Calculated properties

According to HSE06+D3(BJ)-ATM, K6Si2O7 (space group P21/c) has a calculated band gap of 5.25 eV. At the PBE0@PBE level, Ba2YInSe5 (space group Cmc21) (+3% biaxial strain in the (001) plane) shows a calculated band gap of 2.49 eV. Experimentally, unstrained Ba2YInSe5 (Cmc21) has a band gap of 2.31 eV (powder, diffuse reflectance). According to vdW-DF-cx, PtMnSb (space group I$\bar{4}$m2) (remark: not the ground state) has a calculated band gap of 0.00 eV. According to r2SCAN, wurtzite magnesium oxide (space group P6$_{3}$mc) ((11$\bar{2}$0)-plane biaxial strain: +1%) has a calculated band gap of 4.20 eV. Experiment gives unstrained MgO (phase not stated) a band gap of 7.8 eV (bulk value, approximate). At the HSE06@PBE level, LuTaO4 (space group P-4m2) shows a calculated band gap of 4.52 eV. According to HSE06@PBE, Pb$_{2}$SnZrO$_{6}$ (space group Fm$\bar{3}$m) has a calculated band gap of 3.67 eV. According to HSEsol, BiNbSi$_{2}$ (space group P6$_{3}$mc) has a calculated band gap of 0.00 eV. According to r2SCAN+rVV10, TaWS2Se2 (space group P3m1) (+1% biaxial strain in the (0001) plane) has a calculated band gap of 0.00 eV. At the PBE level, LiCuIn2Se4 (space group I-4) shows a calculated band gap of 0.46 eV. When LiCuIn2Se4 (alloy, I-42d) is measured, the band gap is 1.5 eV. According to PBEsol, PdIrSi$_{2}$ (space group Pmm2) has a calculated band gap of 0.00 eV. According to HSE06@PBE, a 2D slab of WMoS$_{2}$Te$_{2}$ (both in-plane lattice constants changed by +2%) has a calculated band gap of 1.42 eV. At the mBJ level, Al$_{3}$InN$_{4}$ (space group Cm) (+1.5% uniaxial deformation along [010]) shows a calculated band gap of 3.28 eV.